thallium gallium ditelluride [I4/mcm, no. 140] / DFT (PBE) / calculated min. direct gap 0.58 eV
PdH [Fm-3m] / LAK / bulk elastic modulus 150 GPa; vs observed: bulk modulus = 130 GPa (298 K, DAC XRD compression)
BiErO9W2 [Pnma, no. 62] / hybrid DFT (HSE06) / E_f -2.33 eV per atom
chalcopyrite zinc tin diarsenide, structure relaxed with r2SCAN+rVV10 / LC-ωPBE / calculated electronic band gap 4.85 eV; vs observed: band gap = 0.73 eV
Na2Ti3O7 [P21/m] / DFT (r2SCAN) / unit-cell edge length a 8.539 angstrom / unit-cell edge length c 9.133 angstrom
caesium bismuth bromide perovskite / DFT (r2SCAN) / crystal cohesive energy 2.76 eV per atom
rock-salt ytterbium monoarsenide / hybrid DFT (HSE06) / E_f -1.07 eV per atom; vs observed: formation enthalpy = -61.8 kcal/mol, or -1.34 eV/atom (NaCl structure)
rock-salt europium sulphide / AM05 / net magnetization 3.47 μB/atom; vs observed: saturation moment per atom = 3.44 μB (rock-salt)
A15 Cr3Ga [Pm-3n] / vdW-DF3-opt2 / volume per atom 11.8 Å³/atom; vs observed: volume = 12.58 Å³/atom (diffraction)
K3NaSe8Sn3 [P4/nbm, no. 125] / HSE06, corrected for spin-orbit coupling / calculated min. direct gap 2.37 eV
hexagonal InSc3 / optB88-vdW / volume per atom 22.8 Å³/atom; vs observed: volume = 23.13 Å³/atom (diffraction)
AlB2-type chromium diboride / rVV10 / volume per atom 7.7 Å³/atom; vs observed: volume = 7.82 Å³/atom (diffraction)
dolomite CaMg(CO3)2 [R-3] / PBE0 / bulk elastic modulus 95 GPa; vs observed: bulk modulus = 94.9 GPa (dolomite, single crystal, 298 K, adiabatic)
beta-uranic oxide / r²SCAN+D4 / E_f -3.18 eV per atom; vs observed: formation enthalpy = -1220 kJ/mol (β)
Mo4O15Y2 [P21/c, no. 14] / r²SCAN0 / unit-cell edge length a 6.791 angstrom / b-axis lattice constant 9.551 angstrom / unit-cell edge length c 10.546 angstrom / β 105.28 deg; vs observed: a = 6.811, b = 9.583, c = 10.512 Å (monoclinic, single crystal, 293 K, single-crystal X-ray diffraction, on the paper's own axes)
sulvanite Cu3S4V [P-43m, no. 215] / LAK (remark: without LO-TO splitting) / highest phonon wavenumber at q = 0 (without LO–TO splitting) 448 cm-1
Nd10OSe14 [I41/acd, no. 142] / DFT (r2SCAN) / E_f -2.30 eV per atom
La5Si3 [I4/mcm, no. 140] / DFT (r2SCAN) / unit-cell edge length a 8.035 angstrom / unit-cell edge length c 14.037 angstrom; vs observed: a = 7.953, c = 14.04 Å (Cr5B3 type)
MgSe4SnSr [Fdd2, no. 43] / r²SCAN+D3 / E_f -1.30 eV per atom
CuB2O4 [I-42d] / DFT (LDA) / calculated electronic band gap 0.47 eV; vs observed: optical gap = 4.0 eV (roughly, the edge of charge-transfer absorption, at an unstated temperature)
Bi7F11O5 [C2, no. 5] / DFT (r2SCAN) / crystal cohesive energy 3.93 eV per atom
Li2In2GeSe6 [Cc] / BEEF-vdW / E_f -0.70 eV per atom
fcc Ir [Fm-3m] / DFT (r2SCAN) / stiffness matrix element C33 635 GPa / stiffness matrix element C44 277 GPa / stiffness matrix element C66 277 GPa; vs observed: C44 = 256 GPa (fcc, 298 K)
triclinic cupric tungstate / MS2 / unit-cell edge length a 4.733 angstrom / b-axis lattice constant 4.871 angstrom / unit-cell edge length c 5.894 angstrom / lattice angle α 87.71 deg / β 81.86 deg / γ 86.85 deg; vs observed: a = 4.71, b = 5.845, c = 4.888 Å (on the paper's own axes)